Computed values

ordered Ga0.5Al0.5VO3 in R3 by r²SCAN+U shifted to the HSE06 gap → absorption threshold for vertical transitions at α = 1 μm⁻¹ 2.94 eV, calculated absorption onset relative to the band gap 0.06 eV, absorption threshold for vertical transitions at α = 10 μm⁻¹ 3.27 eV, direct absorption coefficient at 589 nm 0.00 per μm, ideal solar cell efficiency for a 0.5 μm thick absorber with direct absorption only 5.0 %
AgCl3Rb2 in Pnma by r²SCAN+rVV10 → band-gap shift per unit pressure 56.8 meV/GPa, calculated ∂Eg/∂(ln V) -1.19 eV, calculated volume deformation potential of the minimum direct band gap -1.19 eV, modulus of hydrostatic compression 21.0 GPa [experiment: bulk modulus 19.5 GPa (single crystal, 293 K, single-crystal X-ray diffraction in a diamond anvil cell)]
CsCmS4 in P4/nbm by r²SCAN+rVV10 → occupied S 3p band centre relative to the VBM -3.28 eV
MAX-phase CGeV2 by r2SCAN → spectral reflectance R(λ) at 450 nm 45 %, spectral reflectance R(λ) at 550 nm 50 %, spectral reflectance R(λ) at 633 nm 56 %, spectral reflectance R(λ) at 650 nm 55 %
CoNiCu2 in R3m by r2SCAN → magnitude of the Ni quadrupole coupling constant 0.420 MHz, highest nuclear quadrupole resonance frequency of nickel 0.210 MHz
ordered Sr2Ge0.5Si0.5 in R-3m by r2SCAN → CBM effective mass 0.67 m₀
Ca3La2Si4 in P2_1/c by r2SCAN → mean atoms-in-molecules (AIM) charge on Ca 1.33 e, mean atoms-in-molecules (AIM) charge on La 1.42 e, mean atoms-in-molecules (AIM) charge on Si -1.71 e
CsBa2Ni2H11 in I4/mmm by r2SCAN → 1s orbital population per H atom (occupied states) 1.4, occupied H 1s band centre relative to the VBM -4.01 eV
Ti4CoIr3 in I4/mmm by r2SCAN → total DOS at the Fermi energy calculated with SOC 0.67 per eV per atom, atomisation energy per atom including spin-orbit effects 6.11 eV per atom
Au3Zn in I4/mmm by r2SCAN → elastic modulus c11 167 GPa, elastic modulus c12 134 GPa, elastic modulus c13 134 GPa, elastic modulus c33 180 GPa, elastic modulus c44 44.1 GPa, elastic modulus c66 30.8 GPa
CaGe2Ir4 in P4_2/mnm by r2SCAN → volume 17 Å³/atom
AlIn2Ti5 in I4/mmm by r2SCAN → mean atoms-in-molecules (AIM) charge on Ti 0.57 e, mean atoms-in-molecules (AIM) charge on In -0.84 e, mean atoms-in-molecules (AIM) charge on Al -1.19 e